With PBEsol, we obtain for tetragonal TiTaWAl5 (P4/mmm) a DOS within ~0.2 eV of E_F of 0.544 states/eV per atom, a Hill-averaged shear modulus G_H of 63.70 GPa, a Young's modulus (Voigt–Reuss–Hill average) of 166.1 GPa, a C11 of 190.6 GPa, a C12 of 161.4 GPa and a C13 of 92.22 GPa. With r2SCAN, we obtain for Heusler ZrPd2Al (Fm-3m) a DOS within ~0.2 eV of E_F of 0.647 states/eV per atom and an average band velocity magnitude at E_F of 4.155 10⁵ m/s. Calculations on CdO (Fm-3m) with TPSS yield a DOS within ~0.2 eV of E_F of 0.042 states/eV per atom. Calculations on trigonal BV2 (P-3m1) with PBE yield a DOS within ~0.2 eV of E_F of 0.811 states/eV per atom and an average band velocity magnitude at E_F of 2.921 10⁵ m/s. Calculations on orthorhombic HfSi2 (hafnium disilicide) (Fddd) with r2SCAN yield a DOS within ~0.2 eV of E_F of 0.279 states/eV per atom, a Drude plasma energy ħω_p averaged over directions of 5.932 eV and a ρ_0λ averaged over transport directions of 12.43 10⁻¹⁶ Ω m². In experiments on HfSi2 (Cmcm), the plasma energy is 1.5 eV (Drude parameters from optical data collated by Nava et al.). Calculations on Li3In2 (R-3m) with LDA yield a DOS within ~0.2 eV of E_F of 0.210 states/eV per atom. With PBEsol, we obtain for rock-salt TiN (Fm-3m) (-2% uniaxial strain along [111]) a DOS within ~0.2 eV of E_F of 0.399 states/eV per atom, an average band velocity magnitude at E_F of 7.314 10⁵ m/s, a Drude plasma energy ħω_p averaged over directions of 7.988 eV, a Drude ħω_p (ab-plane component) of 7.907 eV, a c-axis Drude plasma frequency of 8.146 eV and a ρ_0λ averaged over transport directions of 5.897 10⁻¹⁶ Ω m². In experiments on unstrained TiN (Fm-3m), the plasma energy is 7 eV. Calculations on rhombohedral antimony with PBE+D4 (remark: doubtful: the k-mesh, or the interpolation on it, may be too coarse) yield a DOS within ~0.2 eV of E_F of 0.090 states/eV per atom. Calculations on tetragonal TaMo2 (I4/mmm) with PBE yield a DOS within ~0.2 eV of E_F of 0.430 states/eV per atom and an average band velocity magnitude at E_F of 7.833 10⁵ m/s. With PBE, we obtain for alpha-tin (+2.25% isotropic strain within the (110) plane) a DOS within ~0.2 eV of E_F of 0.088 states/eV per atom. With PBEsol, we obtain for tetragonal Pt2CuAl (P4/mmm) a DOS within ~0.2 eV of E_F of 0.192 states/eV per atom, an average band velocity magnitude at E_F of 6.226 10⁵ m/s, a Hill-averaged shear modulus G_H of 93.54 GPa, a Young's modulus (Voigt–Reuss–Hill average) of 246.1 GPa, a C11 of 331.6 GPa and a C12 of 159.5 GPa. With WC, we obtain for cubic PtIn2 (Fm-3m) a DOS within ~0.2 eV of E_F of 0.380 states/eV per atom and an average band velocity magnitude at E_F of 11.32 10⁵ m/s. With PBEsol, we obtain for rhombohedral Bi (R-3m) (at 4 GPa) (remark: doubtful) a DOS within ~0.2 eV of E_F of 0.072 states/eV per atom. Calculations on rock-salt scandium mononitride (pressure: 6 GPa) with PBE yield a DOS within ~0.2 eV of E_F of 0.026 states/eV per atom. With PBEsol, we obtain for hexagonal Zr2RuC (P6_3/mmc) a DOS within ~0.2 eV of E_F of 0.677 states/eV per atom, a Hill-averaged shear modulus G_H of 81.84 GPa, a Young's modulus (Voigt–Reuss–Hill average) of 214.6 GPa, a C11 of 306.7 GPa, a C12 of 102.0 GPa and a C13 of 135.5 GPa. Calculations on hcp Zn (P63/mmc) with r2SCAN yield a DOS within ~0.2 eV of E_F of 0.166 states/eV per atom and an average band velocity magnitude at E_F of 15.15 10⁵ m/s.